Computed values

We ran SevenNet-l3i5 (machine-learned potential) on orthorhombic MnS2 (Pnnm, No. 58) (+1.5% axial strain in the [100] direction) and found that its volume is 14.2 Å³ per atom. Experimentally, unstrained MnS2 (Pa-3) has a volume of 18.76 Å³/atom (diffraction).
When orthorhombic C6MoTa5 (Cmmm, No. 65) is calculated with MACE-MPA-0 (machine-learned potential), the volume is 11.1 Å³ per atom.
We ran r2SCAN meta-GGA on cubic CdLu2S4 (Fd-3m, No. 227) (-1.6% equibiaxial strain in (001)) and found that its volume is 24.0 Å³ per atom. Experimentally, unstrained CdLu2S4 (Fd-3m) has a volume of 23.41 Å³/atom (diffraction).
When rhombohedral AlNbRu4Ti2 (R-3m, No. 166) (+1.6% equibiaxial strain in (11-20)) is calculated with PET-OMat-S (machine-learned potential), the volume is 15.0 Å³ per atom.